Compound, Symmetry, System, Theory, Remark, Cell volume per atom [Å3/atom], measured
MoWO6, P4mm, +3% uniaxial strain along [100], PET-MAD-S 1.6 (machine-learned potential), -, 14.2, -
tantalum niobium phosphide (TaNbP2), P-6m2, -, DFT-r2SCAN, -, 16.1, -
spinel MgIn2O4, Fd-3m, -, MACE-MPA-0 (machine-learned potential), -, 13.2, -
platinum silicide (PtSi), Pm-3m, external pressure of 1.5 GPa, DFT-r2SCAN, -, 14.2, PtSi (Pnma) at ambient pressure: volume 14.95 Å³/atom (diffraction)
Ti5TaAl2C4, P3m1, +2.4% biaxial strain in the (0001) plane, DFT-PBEsol, -, 13.0, -
cadmium zinc selenide (CdZnSe2), P63mc, -, DFT-PBE, -, 26.7, -
LiAgB2Si2, P-3m1, external pressure of 4.5 GPa, DFT-PBE, -, 12.8, -
lead silicide (PbSi2), C2/m, -, DFT (LDA), -, 24.3, -
Cd2SSe, P4/mmm, relaxed from a Pmm2 structure, DFT-PBEsol, -, 21.1, -
potassium tantalum niobium selenide (K6TaNbSe8), R3, -, DFT-PBEsol, -, 31.5, -
cobalt silver aluminum arsenide (Co2Ag2AlAs), P3m1, +4.5% uniaxial strain parallel to [0001], PET-OMat-S (machine-learned potential), -, 15.6, -
tin lead germanide (SnPbGe2), Pmn21, (001) in-plane biaxial strain of -3%, DFT-PBE, -, 30.9, -
intermetallic CaPd5, P6/mmm, -, MACE-MPA-0 (machine-learned potential), -, 18.6, volume 16.15 Å³/atom (diffraction)
zirconium molybdenum sulfide (ZrMoS4), P-6m2, -, PBE+D3(BJ), -, 19.3, -
hafnium titanium molybdenum silicide (HfTi2MoSi4), Pmm2, -, DFT-PBE, -, 15.6, -
1T-PtSe2, P-3m1, -, DFT (LDA), -, 19.2, volume 20.18 Å³/atom (diffraction)
NiO, R-3m, +1.5% biaxial strain in the (0001) plane, rigid-ion Morse (force field), -, 9.4, unstrained NiO (Fm-3m): volume 9.11 Å³/atom (diffraction)
hafnium tungsten oxide (HfWO5), I4mm, -, DFT (LDA), -, 18.7, -
Ga2AlP3, Cmc21, +0.8% biaxial strain in the (100) plane, GFN1-xTB (tight binding), -, 22.4, -
Ge2BiSb3Te8, Pm, -, rev-vdW-DF2, -, 31.6, -
intermetallic AgCu2Al2, R3m, -, EAM (force field), -, 15.0, -
MnZrO3, R3c, -, DFT-PBE, not the ground state, 12.4, -
magnesium telluride (MgTe), P63mc, external pressure of 4.5 GPa, PET-OMat-S (machine-learned potential), -, 31.1, -
Pb2Ge2Se3Te3, Cm, -, PET-OMat-S (machine-learned potential), -, 29.1, -
RbLiTa2O6, Amm2, -, DFT-PBE, -, 13.1, -
orthorhombic NiGe, Pnma, -, PET-OMAD-S (machine-learned potential), -, 13.1, volume 13.40 Å³/atom (diffraction)
gallium aluminum nitride (Ga3AlN4), P-43m, (001) in-plane biaxial strain of +0.8%, GFN1-xTB (tight binding), -, 12.9, -
As3Se2S, P-3m1, -, DFT-PBEsol, -, 20.0, -
intermetallic Ti2TaAl5, Pmm2, -, DFT-PBEsol, -, 15.7, -
hafnium niobium nitride (HfNb2N3), I4/mmm, -, DFT-PBE, -, 11.2, -
LiBO2, P21/c, -, DFT-r2SCAN, -, 9.1, volume 9.26 Å³/atom (diffraction)
hexagonal InN, -, -, DFT-PBE, -, 16.3, volume 15.39 Å³/atom (diffraction)